Calculated properties

monoclinic Ge1 Si1 Ti2 (C2/m, monoclinic) (biaxially strained by +1% in the (100) plane) was studied in PBEsol, where its V/N equals 15.0 A^3/atom.
trigonal C2 Mn1 Mo3 Sn2 (P3m1, trigonal) was studied in PBEsol, where its V/N equals 13.8 A^3/atom.
As measured, unstrained Mn5 Si3 (P63/mcm) has a volume of 12.38 Å³/atom (diffraction). hexagonal Mn5 Si3 (P6_3/mcm, hexagonal) (biaxially strained by -0.5% in the (0001) plane) was studied in PET-MAD-S 1.6 (machine-learned potential), where its V/N equals 10.8 A^3/atom.
Within MACE-MPA-0 (machine-learned potential), orthorhombic Co3 Fe1 Ni4 (Immm, orthorhombic) is found to have a V/N of 11.1 A^3/atom.
Within r2SCAN, cubic Mo3 Ti1 (Fm-3m, cubic) (at 5 GPa) is found to have a V/N of 15.2 A^3/atom.
rhombohedral Cs3 F6 Rh1 (R-3, rhombohedral) was studied in PBEsol, where its V/N equals 21.0 A^3/atom.
Within HSE06+D3(BJ), monoclinic Bi1 S1 (C2/m, monoclinic) is found to have a V/N of 26.0 A^3/atom.
tetragonal Cd1 Hg1 S4 Zn2 (I-42m, tetragonal) (-1% strain applied along the [001] axis) was studied in HSE06, where its V/N equals 22.7 A^3/atom.
Within mBEEF, trigonal C6 Mo2 Si3 V1 (P3m1, trigonal) (+2% strain applied along the [1-100] axis) is found to have a V/N of 11.3 A^3/atom.
As measured, unstrained SiO2 (C2/c) has a volume of 12.67 Å³/atom (298 K, diffraction). moganite (SiO2) (C2/c) (+3% uniaxial strain along [100]) was studied in PBEsol, where its V/N equals 13.4 A^3/atom.
Within PBEsol, rhombohedral Co3 Fe1 Sc2 (R-3m, rhombohedral) is found to have a V/N of 13.1 A^3/atom.
Within r²SCAN+D3(BJ), trigonal Al1 Pb1 Te3 (P-31m, trigonal) is found to have a V/N of 31.5 A^3/atom.
Within PET-OMat-S (machine-learned potential), orthorhombic Fe1 Mn1 Ni1 Pt1 (Pmmm, orthorhombic) is found to have a V/N of 12.9 A^3/atom.
Experimentally, C22H10Cl4N2 (P-1) has a volume of 12.57 Å³/atom (174 K, diffraction). Within rVV10, C22H10Cl4N2 (P-1) is found to have a V/N of 12.0 A^3/atom.
C8H24Cl2AgN4O8 (P-1) was studied in r²SCAN+D3(BJ), where its V/N equals 8.9 A^3/atom.
PtPd3Ni4 (I4/mmm) (-1.5% biaxial strain in the (001) plane) was studied in SevenNet-l3i5 (machine-learned potential), where its V/N equals 13.3 A^3/atom.
Within PET-OMat-S (machine-learned potential), tetragonal Al2 Ni5 Pd1 (I4/mmm, tetragonal) is found to have a V/N of 11.9 A^3/atom.
Within PET-OMat-S (machine-learned potential), orthorhombic Li2 Ni1 Sr1 (Cmcm, orthorhombic) is found to have a V/N of 22.2 A^3/atom.
rhombohedral Cd1 Pb1 S1 Te1 (R3m, rhombohedral) was studied in r2SCAN, where its V/N equals 34.9 A^3/atom.
trigonal Co1 Cu2 (P-3m1, trigonal) (biaxially strained by -1.5% in the (0001) plane) was studied in PBEsol, where its V/N equals 10.8 A^3/atom.
Within PBEsol, orthorhombic C3 Ta1 Ti3 (Cmcm, orthorhombic) is found to have a V/N of 11.4 A^3/atom.
Within HSE12s, tetragonal Cu3 Li4 (I4/mmm, tetragonal) is found to have a V/N of 14.9 A^3/atom.
Mn3Cu2IrSi6 (C2/m) was studied in PBEsol, where its V/N equals 11.5 A^3/atom.
cubic Au1 Pd4 Y1 (F-43m, cubic) was studied in PET-OMat-S (machine-learned potential), where its V/N equals 17.7 A^3/atom.